Simulation summary

| Crystal | Symmetry | System | Theory | Remark | Result | expt. |
|---|---|---|---|---|---|---|
| LaZn3N3 | P63/mmc | Al substituting for Zn (4-fold site), 1 in 18 | hybrid DFT (HSE06) | doubtful: the moment doesn't fit the electron count, so bands are partly filled on this k-mesh | theoretical maximum gap around the Fermi energy 1.300 eV; theoretical HOMO-LUMO gap 0.000 eV; total spin magnetic moment of the cell 0.500 Bohr magnetons; highest spin magnetic moment among all atomic sites 0.064 Bohr magnetons | - |
| Si5Ge4Sn | C2, No. 5 | - | GFN1-xTB (tight binding) | - | theoretical maximum gap around the Fermi energy 0.219 eV; theoretical HOMO-LUMO gap 0.219 eV | - |
| ZrNbNO3 | P2_1, No. 4 | Hf at the Zr position, 1/4 substitution | DFT-PBEsol | - | theoretical maximum gap around the Fermi energy 2.519 eV; theoretical HOMO-LUMO gap 2.519 eV | - |
| LaBS3 | C2/m | Si substituting for B, 1 in 8 | r²SCAN+D4+SOC | - | theoretical maximum gap around the Fermi energy 2.145 eV; theoretical HOMO-LUMO gap 0.000 eV | undoped LaBS3 (Pna21): band gap = 2.9 eV (powder, diffuse reflectance) |
| alpha-Zn3V2O8 | - | In at the Zn position (site 1 of 2), 1/6 substitution | r²SCAN+D3(BJ)-ATM | - | theoretical maximum gap around the Fermi energy 2.652 eV; theoretical HOMO-LUMO gap 0.048 eV | undoped Zn3V2O8 (Cmce): band gap = 2.96 eV (powder, UV-vis absorption edge with integrating sphere) |
| Ca2RuAg3O6 (calcium ruthenium silver oxide) | C2/m, No. 12 | Cd at the Ag position (3-fold site), 1/9 substitution | r²SCAN0 | not the ground state; doubtful: the k-mesh, or the interpolation on it, may be too coarse | theoretical maximum gap around the Fermi energy 1.257 eV; theoretical HOMO-LUMO gap 0.195 eV | - |
| WMo2S5Te | P3m1, No. 156 | Sb at the Te position, 1/7 substitution | hybrid DFT (HSE06) | - | theoretical maximum gap around the Fermi energy 0.323 eV; theoretical HOMO-LUMO gap 0.000 eV | - |
| Ag2ZnSnS3Te | P1, No. 1 | - | r²SCAN50 | - | theoretical maximum gap around the Fermi energy 3.456 eV; theoretical HOMO-LUMO gap 3.456 eV | - |
| SiSe2 | P21/c | W substituting for Si (site 2 of 2), 1 in 8 | HSE06+D3(BJ) | doubtful: this method may have relaxed the cell to another structure than the given one | theoretical maximum gap around the Fermi energy 0.933 eV; theoretical HOMO-LUMO gap 0.933 eV | undoped SiSe2 (phase not stated): band gap = 2.4 eV |
| GeI2 | R-3m | Te substituting for I (site 2 of 3), 16.7% Te | DFT (LDA) | - | theoretical maximum gap around the Fermi energy 1.057 eV; theoretical HOMO-LUMO gap 0.000 eV | undoped GeI2 (P-3m1): band gap = 2.59 eV (optical measurement) |
| BeZnTe2 (beryllium zinc telluride) | P3m1, No. 156 | neutral Te-on-Zn antisite defect, 36-site supercell | hybrid DFT (HSE06) | - | theoretical maximum gap around the Fermi energy 1.229 eV; theoretical HOMO-LUMO gap 1.229 eV | - |
| InGaAlP3 (indium gallium aluminum phosphide) | P2_1, No. 4 | Tl at the In position, 1/8 substitution | DFT-PBEsol | - | theoretical maximum gap around the Fermi energy 1.251 eV; theoretical HOMO-LUMO gap 1.251 eV | - |
| AgHg2InTe4 | I-42m | Bi substituting for Te, 1 in 16 | CAM-B3LYP | doubtful | theoretical maximum gap around the Fermi energy 2.236 eV; theoretical HOMO-LUMO gap 2.236 eV; total spin magnetic moment of the cell 1 Bohr magnetons; highest spin magnetic moment among all atomic sites 0.304 Bohr magnetons | - |
| AgAl3As2Te2 | P-4m2, No. 115 | - | DFT (LDA) | - | theoretical maximum gap around the Fermi energy 0.709 eV; theoretical HOMO-LUMO gap 0.709 eV | - |
| beta-SeO2 | - | Fe at the Se position (site 1 of 2), with 12.5% iron | hybrid DFT (HSE06) | doubtful | theoretical maximum gap around the Fermi energy 1.538 eV | - |
| Ag2CO3 | P21/m | Co substituting for C, 1 in 6 | SOGGA11 | doubtful: the moment doesn't fit the electron count, so bands are partly filled on this k-mesh | theoretical maximum gap around the Fermi energy 0.558 eV; theoretical HOMO-LUMO gap 0.000 eV | undoped Ag2CO3 (monoclinic, P21/m): band gap = 2.5 eV |
| Sr3V2O8 | R-3m | - | HISS | - | theoretical maximum gap around the Fermi energy 6.010 eV; theoretical HOMO-LUMO gap 6.010 eV | optical gap = 3.85 eV (rhombohedral, fundamental absorption boundary, optical absorption) |
| AgAlO2 | P63/mmc | - | hybrid DFT (HSE06) | - | theoretical maximum gap around the Fermi energy 2.865 eV; theoretical HOMO-LUMO gap 2.865 eV | AgAlO2 (β, cristobalite type): band gap = 2.95 eV |
| La2PbTiO6 (lanthanum lead titanium oxide) | R3, No. 146 | - | r²SCAN0 | - | theoretical maximum gap around the Fermi energy 4.506 eV; theoretical HOMO-LUMO gap 4.506 eV | - |
| ZrTi2SnS8 (zirconium titanium tin sulfide) | P2/m, No. 10 | - | r²SCAN+D3(BJ) | - | theoretical maximum gap around the Fermi energy 0.246 eV; theoretical HOMO-LUMO gap 0.246 eV | - |
| GaAl4As2Sb3 | Cm, No. 8 | Sn at the Sb position (next to 4 Al), 1/18 substitution | DFT-PBEsol | - | theoretical maximum gap around the Fermi energy 0.523 eV; theoretical HOMO-LUMO gap 0.000 eV | - |
| orthorhombic CuGeO3 | Pmma, No. 51 | Co at the Ge position, 1/6 substitution | rVV10 | not the ground state; doubtful | theoretical maximum gap around the Fermi energy 0.304 eV | undoped CuGeO3 (Pmma): optical gap = 3.5 eV (roughly, at an unstated temperature, from the absorption edge) |
| NaTlS3 (sodium thallium sulfide) | Cm, No. 8 | P at the S position (next to 2 S), 1/18 substitution | TASK | - | theoretical maximum gap around the Fermi energy 0.932 eV; theoretical HOMO-LUMO gap 0.932 eV | - |
| Li2TaNbO6 (lithium tantalum niobium oxide) | Pmm2, No. 25 | neutral Nb-on-Ta antisite defect, 40-site supercell | GW (G₀W₀@r²SCAN) | - | theoretical maximum gap around the Fermi energy 3.625 eV; theoretical HOMO-LUMO gap 3.625 eV | - |